First-principles data

HSEsol run on InK2Li3Te4 in Pmc21 finished: mean atomic volume = 29.9 Å³ per atom
r2SCAN+rVV10 run on BaSrNbMoO6 in I-4 finished: mean atomic volume = 13.3 Å³ per atom
r2SCAN+rVV10 run on ordered Cs1.5Na0.5Pb4O9 in P2/m finished: mean atomic volume = 19.5 Å³ per atom
r2SCAN+rVV10 run on Cd2CsLiTe3 in P2221 finished: mean atomic volume = 34.0 Å³ per atom
DFT (r2SCAN) run on Cs5Ni4O9 in Immm finished: mean atomic volume = 22.7 Å³ per atom
DFT (r2SCAN) run on YPt5Al2 in I4/mmm finished: mean atomic volume = 15.8 Å³ per atom
DFT (r2SCAN) run on Mg4Ge2MoO11 in C2, no spin finished: mean atomic volume = 16.0 Å³ per atom
r2SCAN+U run on FeTiO3 in Immm finished: mean atomic volume = 10.3 Å³ per atom; vs measured: FeTiO3 (R-3): volume 10.53 Å³/atom (diffraction)
r2SCANh run on HfO6TeZn in P312 finished: mean atomic volume = 11.3 Å³ per atom
DFT (r2SCAN) run on Ho5Tl3 in C2/c finished: mean atomic volume = 28.4 Å³ per atom
hybrid DFT (HSE06) run on BaGaH4 in C2/m finished: mean atomic volume = 15.3 Å³ per atom
DFT-PBEsol run on H3MgNi in Pm-3m finished: mean atomic volume = 7.3 Å³ per atom
DFT-PBEsol run on ZrNiAl in P-62m finished: mean atomic volume = 15.6 Å³ per atom
DFT (r2SCAN) run on ZrNb2Ni2B4 in Immm finished: mean atomic volume = 10.8 Å³ per atom
r2SCAN+rVV10 run on Cl2H5NV in Cmcm finished: mean atomic volume = 11.8 Å³ per atom
DFT-PBE run on zinc telluride finished: mean atomic volume = 29.5 Å³ per atom; vs measured: volume 28.08 Å³/atom (diffraction)
DFT (r2SCAN) run on LuFeCo5P4 in Amm2 finished: mean atomic volume = 11.5 Å³ per atom
DFT (r2SCAN) run on As2NiV in Pnma finished: mean atomic volume = 14.1 Å³ per atom
DFT (r2SCAN) run on CrO8Rb3 in I-42m finished: mean atomic volume = 15.8 Å³ per atom
DFT (r2SCAN) run on Ga8Pd3U3 in C2/m finished: mean atomic volume = 18.5 Å³ per atom
r2SCAN+rVV10 run on Br6ClCr3Te in P3m1 finished: mean atomic volume = 26.0 Å³ per atom
r2SCAN+U run on IrNiO6Sr2 in R-3 finished: mean atomic volume = 12.2 Å³ per atom
DFT (r2SCAN) run on Cr2O7Pu in Cmc21 finished: mean atomic volume = 11.7 Å³ per atom
r2SCAN+U run on Be3CeO12Ta4 in P-1 finished: mean atomic volume = 10.3 Å³ per atom